Calculated properties

compound, space group, functional, V/N [Å³/atom], measured
PaGe₂, "Cmcm, no. 63", DFT (r2SCAN), 21, -
Zr₄InN, "P2/m, no. 10", DFT (r2SCAN), 20, -
delafossite copper tantalum nitride, -, DFT (r2SCAN), 12, "volume 12.38 Å³/atom (293 K, diffraction)"
Ag₈Au₂Te₅Br₃₀, "P1̄, no. 2", DFT (r2SCAN), 32, -
HfW₂O₂Se₄, "P3̄m1, no. 164", r2SCAN+rVV10, 18, -
Cd₃TeI₄, "I4̄m2, no. 119", r2SCAN+rVV10, 40, -
Ni₇Ti₉O₂₄, "R3, no. 146", DFT (r2SCAN), 10, -
CsLiZn12Al2, Amm2, r2SCAN+rVV10, 18, -
ZnBe₂O₃, "I4̄m2, no. 119", HSEsol, 8, -
Ni₂SiP₃, "P2₁, no. 4", DFT (r2SCAN), 14, -
HfTa₂C₃, "P4/nmm, no. 129", DFT (r2SCAN), 12, -
TeS, "Cccm, no. 66", r2SCAN+rVV10, 26, -